[r2SCAN+D3(BJ)] Ga2TeSe (R3m): calculated E_g = 0.85 eV; vs experiment: GaTe0.5Se0.5 (alloy, monoclinic, C2/m): band gap 1.8 eV (nanostructure, photoluminescence)
[HSE06@PBE] NaBiS2 (I41/amd) (remark: doubtful: the k-points may have missed a band edge, or a crossing of bands): calculated E_g = 1.09 eV; vs experiment: NaBiS2 (alloy, Fm-3m): band gap 1.4 eV (nanostructure, optical absorption)
[GGA-PBE] HfPtSi (Pnma), neutral V_Pt defect, simulation box of 24 atoms: average outward breathing displacement of the defect's nearest neighbours = -0.045 Å, largest atomic shift in the host crystal = 0.132 Å
[HSE] ZnNi2O4 (Fd-3m): total magnetic moment per atom = 0.29 μB per atom
[GGA-PBEsol] Ge2Sb2Se5, sheet: ionization energy = 5.20 eV
[r²SCAN] RbO (Immm), (010) surface, 11.9 Å film: mean nearest-neighbour distance = 2.142 Å, vertical distance between the film's topmost and bottommost nuclei = 10.27 Å, shortest interatomic distance d_min = 1.519 Å
[LDA] Si16Ge15S (R3m): calculated electronic gap between occupied and empty levels = 0.000 eV
[HSE] ordered In0.5Al1.5O3 (Cm), neutral In_Al defect (site 2 of 3), simulation box of 30 atoms: calculated largest eigenvalue gap in the neighborhood of the Fermi level = 4.635 eV, calculated electronic gap between occupied and empty levels = 4.635 eV
[HSEsol] Al3InGa2As6 (P1) (remark: doubtful: it includes the strain energy of another functional's geometry): mixing enthalpy with respect to Cm In2GaAs3 and Cm Al2GaAs3 = 1.830 meV atom⁻¹
[GGA-PBEsol] ordered Cd0.25Mg0.75O (Pm): CBM effective mass = 0.29 mₑ
[vdW-DF-cx] (10-11) TiO2 surface (P3221), t_film = 3.9 Å: electron affinity = 4.83 eV; vs experiment: TiO2 (rutile, P42/mnm): electron affinity 4 eV (single crystal, vacuum-reduced n-type, derived using Au work function 4.9 eV, Au Schottky barrier height)
[MACE-MPA-0 (machine-learned potential)] NaLiTa2O6 (R3): single-crystal elastic constant C44 = 65.38 GPa, Poisson's ratio (Voigt–Reuss–Hill average) = 0.222, polycrystalline longitudinal elastic wave velocity v_l = 5.347 km/s, speed of sound (shear waves, polycrystal) = 3.197 km/s, Θ_D (elastic) = 463.8 K
[MACE-MPA-0 (machine-learned potential)] Sc4CN3 (Pm-3m): formation energy from the elements = -1.49 eV/atom
[revTPSS] Al3V3N8 (R3), C_N defect (next to 3 Al), doped with 12.5% carbon (remark: doubtful): net spin magnetisation per cell = 0.002 μB, maximum spin magnetic moment on a single atom = 0.001 μB
[TPSS] BN, sheet: ionization energy = 5.80 eV
[GGA-PBEsol] (001) CoB surface (Pnma), t_film = 3.9 Å: electronic DOS in a window of about ±0.2 eV centered on the Fermi energy = 1.164 states/eV per atom
[GGA-PBEsol] Heusler Co2NiGe (Fm-3m): cell parameter a = 5.605 Å, volumetric mass density = 9.399 g/cm³, mean nearest-neighbour distance = 2.427 Å, shortest interatomic distance d_min = 2.427 Å
[GGA-PBE] ordered Ga0.8Al0.2As (Cm), neutral Ga_As defect (site 1 of 5), 30-site supercell, all Δμ = 0 relative to the elemental phases (remark: doubtful: it includes the strain energy of another functional's geometry): E_f = 2.15 eV
[GGA-PBE] WTi3C4 (R-3m): electronic DOS in a window of about ±0.2 eV centered on the Fermi energy = 0.265 states/eV per atom
[HSEsol] (11-20) Ba2OS surface (R-3m), t_film = 6.2 Å: ionization energy = 4.20 eV
[GGA-PBEsol] (100) orthorhombic OsB2 surface, t_film = 7.2 Å: calculated E_g = 0.00 eV; vs experiment: bulk OsB2 (Pmmn): band gap 0 eV (a metal, no gap)
[GGA-PBE] (010) ordered Ta0.5Nb0.5 surface (Cmme), t_film = 9.4 Å: mean nearest-neighbour distance = 2.777 Å, vertical distance between the film's topmost and bottommost nuclei = 6.843 Å, shortest interatomic distance d_min = 2.764 Å
[GGA-PBEsol] Ti2TaNbB8 (Pmmm): average volume per atom = 8.7 Å3/atom
[r²SCAN] InAl2P2As (P3m1), neutral V_Al defect (next to 1 As and 3 P), 24-site supercell, all Δμ = 0 relative to the elemental phases (remark: doubtful: it includes the strain energy of another functional's geometry): E_f = 4.99 eV